Simulation summary

We ran r²SCAN on ZnO and found that its density is 5.72 g/cm³, its decomposition energy (negative if stable) is -971 meV atom⁻¹ and its atomization energy per atom is 3.79 eV per atom. Experimentally, it has a density of 5.7 g/cm³ (zincite) and a cohesive energy of 174 kcal/mol (four-coordinate structure).
When Ca3N2 (space group Ia-3) is calculated with r²SCAN, the bulk modulus B is 73 GPa.
When Gd4Ga2O9 (space group P21/c) is calculated with HSE, the computed Eg (direct) is 5.22 eV, the density is 6.95 g/cm³ and the decomposition energy (negative if stable) is 15 meV atom⁻¹.
When monoclinic Pt₃Ag₄ (space group C2/m, no. 12) is calculated with the Boltzmann equation for a metal (r²SCAN, scaled by Ziman's formula, with PBEsol's spin-orbit correction), the ρph(77 K) from Ziman's formula (r2SCAN, with any SOC correction) is 1.78 uOhm cm.
When hexagonal TaBeB (space group P6̄m2, no. 187) is calculated with Ziman's formula (on r²SCAN's electron-phonon coupling, with PBEsol's spin-orbit correction), the r2SCAN phonon-limited temperature coefficient of resistivity α at room temperature with any correction for spin-orbit coupling is 0.481 % per K.
When Hg3ZnS4 (space group I-42m) is calculated with r²SCAN+rVV10, the rigidity modulus is 17 GPa and the elastic modulus is 47 GPa.
We ran r²SCAN+rVV10 on InGaS3 (space group P61) and found that its enthalpy of formation is -0.80 eV per atom.
When monoclinic Zr₂Ta₂C₃ (space group C2/m, no. 12) is calculated with r²SCAN, the rigidity modulus is 150 GPa and the elastic modulus is 366 GPa.
When Ca3TeO6 (space group P21/c) is calculated with HSE, the computed energy gap is 5.45 eV.
We ran r²SCAN on monoclinic ordered ZnGeSb₀.₅As₁.₅ (space group C2, no. 5) and found that its a-axis lattice thermal conductivity at room temperature (r2SCAN, phonon BTE) is 15.30 W m⁻¹ K⁻¹, its b-axis κl at room temperature obtained by solving the BTE with the r²SCAN functional is 13.75 W m⁻¹ K⁻¹, its κph ∥ c (300 K, BTE, r2SCAN) is 15.91 W m⁻¹ K⁻¹, its mean free path above which phonons carry half of the heat at room temperature (Boltzmann transport, r²SCAN) is 186.9 nm, its isotopically pure average lattice thermal conductivity at room temperature (r2SCAN, BTE) is 15.42 W m⁻¹ K⁻¹ and its 4-phonon to total scattering rate ratio for heat-carrying modes (phonon BTE, r2SCAN, 300 K) is 8.8 %.
We ran phonons at Γ and the response to a field (r²SCAN) on tetragonal Ga₂GeSe (space group I4̄2d, no. 122) and found that its static dielectric constant used in AMSET is 15.8 and its effective phonon energy for polar optical scattering is 26 meV.
When tetragonal CaSiO₃ (space group I4₁/a, no. 88) is calculated with Boltzmann equation in r²SCAN, the relative coherence contribution to the lattice thermal conductivity at room temperature (BTE, r2SCAN) is 18.44 % and the mean relative phonon linewidth at room temperature (r2SCAN) is 1.3 %.
We ran r²SCAN, from the optical spectrum on orthorhombic TiTa₂C₃ (space group Immm, no. 71) and found that its plasma frequency of the conduction electrons is 6.77 eV.
When Mg4CuIn (space group C2/c) is calculated with r²SCAN, the computed energy gap is 0.00 eV.
When Ag2BeSnTe4 (space group I-4) is calculated with r²SCAN+rVV10, the net magnetic moment μ is 0.00 μ_B/atom.
When triclinic K₂GeSe₃ (space group P1̄, no. 2) is calculated with r²SCAN, the mean sound velocity (Debye average) is 1.65 km/s, the fastest elastic wave speed in any crystal direction is 3.40 km/s, the min. single-crystal sound speed (all directions) is 1.18 km/s, the longitudinal acoustic impedance of the polycrystalline aggregate is 9.3 MRayl and the minimum lattice thermal conductivity at room temperature (Cahill model) is 0.31 W m⁻¹ K⁻¹.
When tetragonal In₄PS₃ (space group I4/mmm, no. 139) is calculated with r²SCAN with the coupling to phonons, the r2SCAN electronic specific heat coefficient γ, including any spin-orbit correction is 12.73 mJ/(mol K²).
We ran r²SCAN+U+rVV10 on monoclinic Li₇W₅O₁₆ (space group Cm, no. 8) and found that its density is 6.89 g/cm³ and its decomposition energy (negative if stable) is 98 meV atom⁻¹.
We ran HSE on cubic ordered Mg₀.₇₅Zn₀.₂₅Te (space group P4̄3m, no. 215) and found that its mean atomic volume is 32.5 Å3/atom.
We ran r²SCAN on orthorhombic Ta₂Nb₁₀RhAu₃ (space group Pmmm, no. 47) and found that its net magnetic moment μ is 0.00 μ_B/atom.
We ran r²SCANh on Bi2O2(TeO3) (space group Aem2) (remark: without LO-TO splitting) and found that its ω_max(Γ) is 788 cm^-1. In experiments on Bi2O2(TeO3) (Aem2), the highest zone-centre phonon is 762 cm⁻¹ (nanostructure, 20 nm, Raman).
When NaHgIn (space group P-6m2) is calculated with r²SCAN, the density is 7.52 g/cm³, the decomposition energy (negative if stable) is -6 meV atom⁻¹ and the DOS at the Fermi level is 0.28 per eV per atom.
When tetragonal CaNi₂Ge₂ (space group I4/mmm, no. 139) is calculated with r²SCAN, from the optical spectrum, the plasma frequency of the conduction electrons is 5.32 eV.
When tetragonal LiZr₂Sb₃ (space group P4̄m2, no. 115) is calculated with r²SCAN+rVV10, the mean atomic volume is 22.8 Å3/atom.